* Ti5SnGa2O2 (space group Amm2): vdW-DF-cx (remark: doubtful: it includes the strain energy of another functional's geometry) heat of formation -1.26 eV per atom
* HgZn₃S₄ (space group P4̄3m), P4̄2m-ordered: HSE06 computed bandgap 2.38 eV
* Ba₂LaTaO₆ (space group R3̄): r2SCAN heat of formation -3.43 eV per atom
* B₅AlN₄P₂ (space group R3), biaxial ε∥ = -0.5%, (0001) plane: PBE0 computed direct gap Eg,dir 4.291 eV
* TiNiB (space group P3̄m1): MACE-MPA-0 (machine-learned potential) compression modulus 182 GPa
* Fr₂PtF₆ (space group Fm3̄m): PET-MAD-S 1.6 (machine-learned potential) isotropic aggregate VP 2.679 km s⁻¹, shear sound speed (polycrystalline) 1.509 km s⁻¹, elastic-constant Debye temperature TD 182.1 K
* Au₃In₂ (space group Fddd): r2SCAN mean atomic volume 21.4 Å^3/atom
* FeTeCl7 (space group P1): rev-vdW-DF2 mean atomic volume 27.7 Å^3/atom; vs experiment: volume = 29.35 Å³/atom (diffraction)
* Hg₄Zn₂Se₅Te (space group P3m1): BEEF-vdW mean atomic volume 30.3 Å^3/atom
* Co₂PtNi₂Al₅ (space group P4/mmm): PBEsol mean atomic volume 12.1 Å^3/atom
* MnNiSb2 (space group P-3m1): PET-OMat-S (machine-learned potential) (remark: not the ground state) isotropic shear modulus μ (Hill approximation) 40.66 GPa, E_Hill 101.1 GPa, C11 102.8 GPa, C12 26.14 GPa, C13 56.34 GPa, C33 123.0 GPa
* TaGa₂O₄ (space group Imma): BEEF-vdW (remark: doubtful: it includes the strain energy of another functional's geometry) heat of formation -1.75 eV per atom